First-principles data

With PBE+D3(BJ), we obtain for a nanosheet of BiSbSe₃ [R3m, No. 160] (thickness of 3 layers) a computed minimum direct energy gap of 0.271 eV. Calculations on Mo₂AlKO₈ [P3̄m1, No. 164] with HSE06@PBE yield a computed minimum direct energy gap of 5.728 eV. With DFT (PBE), we obtain for ordered Hf₀.₅Ti₀.₅O₂(100) [C2/m, No. 12] (10.2 Å thick) a computed minimum direct energy gap of 2.531 eV. With HSEsol, we obtain for CuLuS₂(112̄0) [P3m1, No. 156] (7.6 Å thick) a computed minimum direct energy gap of 2.856 eV. With DFT (PBE), we obtain for antifluorite PtK₂Cl₆(111) (11.5 Å thick) a computed minimum direct energy gap of 1.948 eV. Calculations on ordered Si₀.₅Ge₀.₅(110) [Imm2, No. 44] (H-passivated thin film, t = 3.4 Å) with DFT (LDA) yield a computed minimum direct energy gap of 2.459 eV. With DFT (PBEsol), we obtain for ordered Mg₀.₂₅Cd₀.₂₅Zn₀.₅O(010) [Cm, No. 8] (8.3 Å thick) a computed minimum direct energy gap of 1.313 eV. Calculations on Na₃PN₂O₆ [Imm2, No. 44] with revPBE yield a computed minimum direct energy gap of 2.423 eV. With HSE06@PBE, we obtain for Bi₂Mg₂Ca [P3̄m1, No. 164] a computed minimum direct energy gap of 1.174 eV. Calculations on low-cristobalite GaPO₄(110) (9.7 Å thick) with HSE06@PBE yield a computed minimum direct energy gap of 6.005 eV. As measured, bulk GaPO4 (P3121) has a band gap of 7.1 eV. With PBE0@PBE, we obtain for a nanosheet of MoSeTe [P3̄m1, No. 164] (number of layers: 1) a computed minimum direct energy gap of 2.574 eV. With RPBE, we obtain for a nanosheet of 2H-PbI₂ (thickness of 4 layers) a computed minimum direct energy gap of 2.443 eV. Experimentally, bulk PbI2 (2H, P-3m1) has a band gap of 2.53 eV.